Computed values

Task: estimate the hybrid DFT (HSE06) result for SnTaNF4 (P4).
Answer: theoretical minimum direct band gap 3.07 eV

Task: estimate the DFT (r2SCAN) result for In2Ga4O9 (P63/mcm, no. 193).
Answer: V/N 11 Å³ per atom

Task: estimate the r2SCAN+rVV10 result for CsRbI3 (Cmmm).
Answer: magnetic moment 0.0 μ_B/atom

Task: estimate the r2SCAN+rVV10 result for In2SeS (R3m).
Answer: V/N 28 Å³ per atom

Task: estimate the DFT (PBEsol) result for KHg2Tl2 (I4/mmm, no. 139).
Answer: logarithmically averaged phonon energy ħω_log including SOC 2.8 meV, London penetration depth λL in the clean limit, including SOC 69 nm, ξ0 (clean limit, with SOC) 99 nm, Fermi-surface variation of the superconducting energy gap Δ, spin-orbit interaction included 39 % and λ × mean-squared phonon energy with spin-orbit interaction 26 meV²

Q: What does hybrid DFT (HSE06) give for RbBi2F7 (Cmcm, no. 63)?
A: The theoretical band gap is 6.7 eV.

Task: estimate the DFT (r2SCAN) result for BaCo2GeAs (I4mm, no. 107).
Answer: magnetic moment 0.0 μ_B/atom

Task: estimate the an optimally tuned hybrid with spin-orbit coupling result for Ba2SeCl2 (P-3m1, no. 164).
Answer: theoretical band gap 5.3 eV

In experiments on Hg2SnSe4 (I-4), the density is 7.03 g/cm³ (thiogallate (defect chalcopyrite), directly measured density).
Task: estimate the r2SCAN+rVV10 result for Hg2SnSe4 (I-4, no. 82).
Answer: mass density 7.05 g/cm^3, energy above the convex hull of competing phases 12 meV/atom and atomisation energy per atom 2.57 eV/atom

Experimentally, CuInTe2 (I-42d) has a band gap of 1.06 eV and a density of 6.02 g/cm³ (298 K).
Task: estimate the hybrid DFT (HSE06) result for copper indium telluride (I-42d, no. 122).
Answer: theoretical minimum direct band gap 1.04 eV, mass density 5.89 g/cm^3 and energy above the convex hull of competing phases -65 meV/atom

Task: estimate the DD-r2SCANH result for K2MgH4 (I4/mmm, no. 139).
Answer: theoretical band gap 6.1 eV

Task: estimate the DFT (r2SCAN) result for Ba2GeS3F2 (Pnma, no. 62).
Answer: magnetic moment 0.0 μ_B/atom

Task: estimate the DFT (r2SCAN) result for 2H-LiTaS2.
Answer: V/N 16 Å³ per atom

Task: estimate the r2SCAN+rVV10 result for HgPt4S5 (C2/c, no. 15).
Answer: formation energy -0.5 eV/atom

Experiment gives CaO (Fm-3m) a density of 3.32 g/cm³ (293 K, approximate) and a cohesive energy of 253.9 kcal/mol, or 5.505 eV per atom (atomization energy per formula unit).
Task: estimate the DFT (r2SCAN) result for calcium oxide (P63/mmc, no. 194).
Answer: mass density 3.38 g/cm^3, energy above the convex hull of competing phases 29 meV/atom and atomisation energy per atom 5.65 eV/atom

Q: What does PBE0 give for Nb2ReOs (Fm-3m, no. 225)?
A: The V/N is 16 Å³ per atom.

Q: What does r2SCAN+D4 give for YAsS (C2/m)?
A: The formation energy is -1.8 eV/atom.

Task: estimate the DFT (r2SCAN) result for TiPN3 (Cc, no. 9).
Answer: formation energy -1.0 eV/atom

Task: estimate the r2SCAN+rVV10, for the best-conducting or the mean polarisation result for Zr2Rh (I4/mmm, no. 139).
Answer: lowest plasmon energy for the electric field along the most conductive direction or averaged over directions 11.96 eV

Task: estimate the DFT (r2SCAN) result for Zr6AuIn (Fm-3m, no. 225).
Answer: mass density 8.26 g/cm^3, energy above the convex hull of competing phases 53 meV/atom, atomisation energy per atom 5.28 eV/atom and density of states at the Fermi energy 0.81 per eV per atom

Task: estimate the r2SCAN+rVV10 result for CuInGeSe4 (I-4, no. 82).
Answer: conduction-band effective mass 0.14 m₀

Task: estimate the DFT (r2SCAN) result for NpHfN2 (R-3m, no. 166).
Answer: V/N 13 Å³ per atom

Q: What does BEEF-vdW give for SrZnVN3 (Cc, no. 9)?
A: The mass density is 4.73 g/cm^3.

Task: estimate the DFT (r2SCAN) result for MgTi4C2S (P-6m2).
Answer: resistivity ρ at 300 K 21 μΩ·cm